Within GGA-PBEsol, tetragonal SrTiO3 (space group P4/mbm, no. 127) is found to have a mean atomic volume of 12 Å³ per atom. Experimentally, SrTiO3 (Pm-3m) has a volume of 11.85 Å³/atom (diffraction).
Within GGA-PBEsol, MgHfO3 (space group R32) is found to have a mean atomic volume of 11 Å³ per atom.
Within GGA-PBEsol, natrite (Na2CO3) is found to have a mean atomic volume of 11 Å³ per atom. When it is measured, the volume is 11.39 Å³/atom (110 K, diffraction).
Within r²SCAN, In6P2As3Sb (space group P3m1) (+2% biaxial strain in the (0001) plane) is found to have a mean atomic volume of 24 Å³ per atom.
trigonal Bi2NbTe3 (space group P-3m1, no. 164) was studied in rev-vdW-DF2 (remark: doubtful: it relaxed to a cell whose proportions differ from the given one's by over 8%), where its mean atomic volume equals 31 Å³ per atom.
Within GGA-PBE, PbGeCO6 (space group P2) is found to have a mean atomic volume of 14 Å³ per atom.
GaSc3N4 (space group Imma) was studied in GGA-PBE, where its mean atomic volume equals 11 Å³ per atom.
Within PET-OMAD-S (machine-learned potential), monoclinic MgSnCd2Se4 (space group C2/m, no. 12) (12 GPa) is found to have a mean atomic volume of 20 Å³ per atom.
Within r²SCAN, KI (space group Fm-3m) is found to have a mean atomic volume of 45 Å³ per atom. Experiment gives it a volume of 44.09 Å³/atom (diffraction).
orthorhombic ordered Ta0.25Nb0.75C (space group Pmm2, no. 25) (+3.6% (100) biaxial strain) was studied in GGA-PBEsol, where its mean atomic volume equals 12 Å³ per atom.
TmFe5Al7 (space group Imm2) was studied in GGA-PBE, where its mean atomic volume equals 14 Å³ per atom.
Within GGA-PBE, tetragonal Co2PtAl2 (space group I4/mmm, no. 139) is found to have a mean atomic volume of 13 Å³ per atom.
L10 PtZn (space group P4/mmm, no. 123) (-1% (001) biaxial strain) was studied in LDA, where its mean atomic volume equals 13 Å³ per atom. In experiments on unstrained PtZn (P4/mmm), the volume is 14.40 Å³/atom (diffraction).
trigonal Sc2CF2 (space group P-3m1, no. 164) was studied in SevenNet-l3i5 (machine-learned potential), where its mean atomic volume equals 14 Å³ per atom.
Within LDA, hexagonal MoNbS4 (space group P-6m2, no. 187) (-1.2% (0001) biaxial strain) is found to have a mean atomic volume of 17 Å³ per atom.
rhombohedral Sb2Se2Te (space group R-3m, no. 166) was studied in PET-MAD-S 1.6+D3(BJ) (machine-learned potential), where its mean atomic volume equals 29 Å³ per atom. When Sb2Se2Te (R3m) is measured, the volume is 28.79 Å³/atom (diffraction).